Q: What does r2SCAN give for Li₃TcN₃ (space group P2₁/c, #14)?
A: The calculated band gap is 1.45 eV.

Q: What does r2SCAN give for SrTl₂ (space group P6₃/mmc, #194)?
A: The bulk modulus B_0 is 34 GPa.

Task: estimate the RPBE result for the Ta₂BS (0001) surface (space group P6₃/mmc, #194) (slab: large).
Answer: E_ads of NH (RPBE) -1.31 eV, E_ads of NH₂ (RPBE) -0.96 eV and E_ads(NH) − E_ads(NH₂) (RPBE) -0.35 eV

Task: estimate the r²SCAN+rVV10 result for Rb2TiO3 (space group Cmcm).
Answer: volumetric mass density 4.31 g/cm³, ΔE vs. competing phases -52 meV/atom and cohesive energy 5.20 eV atom⁻¹

Q: What does r2SCAN give for the Co₃Os₄ (01-15) surface (space group R-3m, #166)?
A: The surface energy σ is 2.56 J/m².

Q: What does G0W0 with spin-orbit coupling give for K₂HgSnTe₄ (space group I-42m, #121)?
A: The calculated band gap is 1.27 eV.

Q: What does r²SCAN+rVV10 give for the L12 Pt₃Cu (211) surface (space group Pm-3m, #221)?
A: The surface energy σ is 2.34 J/m².

Task: estimate the r²SCAN+D3 result for HoSeBr (space group Pmmn).
Answer: exfoliation energy (E_exf) 14.5 meV/Å²

Q: What does r2SCAN give for La4S3I (space group P63/mmc)?
A: The relative area of the {0001} form in the equilibrium morphology is 41 %.

Q: What does r2SCAN give for the wurtzite indium nitride (21-30) surface?
A: The surface energy σ is 1.53 J/m².

Task: estimate the r2SCAN result for a neutral Sc vacancy in Sc4Ge3 (space group I-43d) (Sc-rich).
Answer: defect formation enthalpy ΔH_f 3.39 eV

Task: estimate the HSE06 result for CsAlO2 (space group Fd-3m).
Answer: calculated minimum vertical gap between the valence and conduction bands 6.15 eV and calculated electronic band gap E_g with SOC included 6.14 eV

Q: What does the study of a defect in HSE06 (on r²SCAN+rVV10's structures) give for a N-on-O substitution (NO) in KNaO (space group P4/nmm, #129)?
A: The HSE06 donor ionization energy is 2.99 eV, the defect acceptor charge transition level (CTL) relative to E_V from the HSE06 hybrid functional is 2.90 eV and the HSE06 depth of the defect's deepest level from the nearer band edge is 1.05 eV.

Task: estimate the LDA against the same mixture relaxed again result for CuSn₂Sb₃ (space group Cc, #9) (compare: mixture).
Answer: ΔE_LDA vs. competing-phase mixture 85 meV/atom

Task: estimate the r2SCAN result for the Zr₄PtAl (112) surface (space group I422, #97).
Answer: workfunction 3.77 eV

Task: estimate the PBEsol result for the LaOsGe₃ (103) surface (space group I4mm, #107).
Answer: surface energy σ 1.41 J/m²

Task: estimate the an optimally tuned hybrid with spin-orbit coupling result for Ga₂GeSe (space group I-42d, #122).
Answer: calculated band gap 1.16 eV

Q: What does HSEsol give for CaMg₈Be₇Te₁₆ (space group I-4, #82)?
A: The magnetic moment per atom is 0.00 μB/atom.

Q: What does DD-r²SCANH give for tricalcium silicate (space group I4/mcm, #140)?
A: The difference between the lowest direct and fundamental band gaps (E_dir − E_g) in DD-r2SCANH is 0.06 eV.

Task: estimate the r²SCAN+rVV10 result for Mo3Al2C (space group P4132).
Answer: bulk modulus B_0 237 GPa
Experimentally, it has a bulk modulus of 208.3 GPa (293 K, synchrotron powder XRD in a diamond anvil cell).

Task: estimate the PBEsol result for Ba₉Ca₁₇PdO₂₇ (space group P3m1, #156) (remark: the magnetic order is undecided).
Answer: largest local moment 1.10 μB, magnetisation μ_0M 0.03 T and energy of the lowest non-ferromagnetic order relative to the ferromagnetic state 0.0 meV per magnetic atom

Q: What does r²SCANh give for Ca32ZrTi7N32 (space group P1)?
A: The mean atomic volume is 15.8 Å³/atom.

Task: estimate the r2SCAN result for the Ti₂WGa (111) surface (space group Fm-3m, #225).
Answer: surface energy σ 2.41 J/m²

Q: What does r2SCAN give for Ti₅VC₃ (space group C2/m, #12)?
A: The mean atomic volume is 12.8 Å³/atom.